Q: What does r2SCAN+U give for Ba2VO(AsO4)2 (space group P21)?
A: The V/N is 15.1 Å^3/atom.

Q: What does HSEsol give for SrIn2P2 (space group P6_3/mmc)?
A: The V/N is 25.5 Å^3/atom.
When it is measured, the volume is 25.86 Å³/atom (90 K, diffraction).